| crystal | symmetry | system | functional | remark | result | experiment |
|---|---|---|---|---|---|---|
| 6R-CaSi2 | R-3m, #166 | neutral interstitial C (C(i)), Ca-rich limit, 24-atom supercell | r2SCAN meta-GGA | - | E_f 2.30 eV | - |
| Pb7S2Te5 | C2/m, #12 | neutral interstitial Li (Li(i)), 42-atom supercell, referenced to the pure elements | r2SCAN meta-GGA | doubtful: it includes the strain energy of another functional's geometry | E_f 0.12 eV | - |
| In4Se3S | P3m1 | Cl substituting for S, 1 in 4 | PBE+D3(BJ) | doubtful: the moment doesn't fit the electron count, so bands are partly filled on this k-mesh | net magnetic moment of the simulation cell (spin only) 0.556 Bohr magnetons; maximum local spin moment 0.049 Bohr magnetons | - |
| AcCl3 | P63/m | - | WC | - | calculated largest spacing between adjacent energy levels near the Fermi level 4.963 eV; calculated highest occupied to lowest unoccupied eigenvalue gap 4.963 eV | - |
| (001)-oriented Si surface | C2/m, #12 | film thickness: 4.7 Å, termination: H | DFT-LDA | - | conduction band minimum below the vacuum level 3.64 eV | - |
| (11-20)-oriented PbSi2 surface | P3m1, #156 | 4.2 Å thick film | DFT (PBE) | - | specific surface energy 0.57 J/m² | - |
| Mg2SSe | P3m1, #156 | P atom occupying a Se lattice site (P(Se)) (site 1 of 2), 1 of 8 replaced | SevenNet-l3i5 (machine-learned potential) | - | energy of substitution 2.09 eV | - |
| C54 TiGe2 | Fddd | (100) surface, 5.1 Å film | DFT (PBE) | - | work function Φ 4.64 eV | - |
| Tl6Al5GaS3Se9 | P31m, #157 | - | r²SCAN+D3(BJ) | - | formation energy -0.51 eV atom⁻¹ | - |
| Pd4Sb4TeSe3 | R3 | - | DFT (PBE) | doubtful: it includes the strain energy of another functional's geometry | energy of mixing ΔE_mix (reference states: PdSbSe and PdSbTe, both in space group P213) 9.312 meV atom⁻¹ | - |
| Ga3Al3P2As4 | P3m1, #156 | - | PET-MAD-S 1.6 (machine-learned potential) | - | formation energy -0.55 eV atom⁻¹ | - |
| (100)-oriented Ni3Fe surface | Pmmn, #59 | 6.0 Å thick film | DFT (PBEsol) | - | work function Φ 5.15 eV | - |
| zinc-blende InP | F-43m | (110) surface, 10.4 Å film | PBE0@PBE | - | calculated bandgap 2.29 eV | bulk InP (sphalerite, F-43m): band gap = 1.35 eV (at Γ) |
| WMo | Cmme, #67 | neutral W vacancy (V(W)), W-rich limit, 36-atom supercell under -1.6% (001) biaxial strain ({110} of the parent cubic lattice) | DFT (PBEsol) | doubtful | E_f 3.25 eV | - |
| (010)-oriented AuCu4Al5 surface | Cm, #8 | 8.2 Å thick film | BLYP | doubtful: it includes the strain energy of another functional's geometry | specific surface energy 0.79 J/m² | - |
| tetradymite-type Sb2SeTe2 | - | two-dimensional crystal, layer count 2 | DFT-LDA | - | calculated minimum vertical band gap 0.414 eV | bulk Sb2SeTe2 (R-3m): band gap = 0.34 eV (296 K, optical transmission) |
| CuSe2 | Pnnm | (100) surface, 7.5 Å film | DFT (PBEsol) | - | average distance from each atom to its closest neighbor 2.369 Å; slab thickness between the outermost nuclei 6.854 Å; shortest interatomic distance d_min 2.350 Å | - |
| Cu2CdGeTe4 | C2, #5 | neutral Te vacancy (V(Te)) (site 1 of 2), 32-atom supercell at +0.75% (110) epitaxial strain | DFT (PBE) | - | average displacement of first-nearest-neighbor atoms away from the defect site 0.380 Å; largest displacement magnitude among host-lattice atoms 0.685 Å | - |
| LaYNb2O8 | C2, #5 | neutral Y-on-Nb antisite (Y(Nb)) (site 1 of 2), 24-atom supercell, referenced to the pure elements | DFT (PBE) | doubtful: it includes the strain energy of another functional's geometry | E_f 3.82 eV | - |
| In2Ga4PSb5 | Pm | Mg substituting for In (next to 4 Sb), 1 in 4 | r2SCAN meta-GGA | - | D(E) averaged from about 0.4 eV below to about 0.4 eV above EF 0.150 states/eV per atom | - |
| GeCSi3 | Cm, #8 | - | AM05 | doubtful: it includes the strain energy of another functional's geometry | formation energy 0.22 eV atom⁻¹ | - |
| In3P2As | I-4m2 | (100) surface, 8.5 Å film | DFT (PBE) | - | calculated bandgap 1.01 eV | - |
| V6SiAs | Pm-3 | Al substituting for As, 1 in 4 | PET-MAD-S 1.6 (machine-learned potential) | - | energy of substitution 1.50 eV | - |
| (111)-oriented L12 MnZn3 surface | Pm-3m, #221 | 4.4 Å thick film | DFT (PBEsol) | not the ground state; doubtful | spin polarisation of the electronic states near the Fermi level -52.10 % | - |